* NaTaN2 (R-3m): r²SCAN+rVV10 cell volume per atom 11.8 Å³/atom
* rhombohedral KInO₂ (R3̄m, #166): r2SCAN cell volume per atom 14.5 Å³/atom
* trirutile Li₂GeF₆: r²SCAN+rVV10 cell volume per atom 9.9 Å³/atom [measured: Li2GeF6 (P321): volume 10.48 Å³/atom (diffraction)]
* orthorhombic CeCoSi₂ (Cmcm, #63): PBE cell volume per atom 16.8 Å³/atom
* Ba2SbI (R-3m): r²SCAN+rVV10 cell volume per atom 45.2 Å³/atom
* ZrBeSi (P63/mmc): r2SCAN cell volume per atom 14.5 Å³/atom
* trigonal YCuZnP₂ (P3m1, #156): r2SCAN cell volume per atom 17.7 Å³/atom
* tetragonal Tl₂HgSiSe₄ (I4̄2m, #121): r²SCAN+rVV10 cell volume per atom 26.8 Å³/atom
* tetragonal FeAs₂ (I4/mcm, #140), spin-paired calculation: r2SCAN cell volume per atom 14.3 Å³/atom [measured: FeAs2 (Pnnm): volume 15.24 Å³/atom (diffraction)]
* orthorhombic LaCeSi₂ (Pmc2₁, #26): r2SCAN cell volume per atom 25.2 Å³/atom
* tetragonal Nb₄FeGe (P4/mcc, #124): r2SCAN cell volume per atom 16.5 Å³/atom
* tetragonal Ba₂YNbO₆ (I4/m, #87): r2SCAN cell volume per atom 15.1 Å³/atom [measured: Ba2YNbO6 (Fm-3m): volume 14.99 Å³/atom (diffraction)]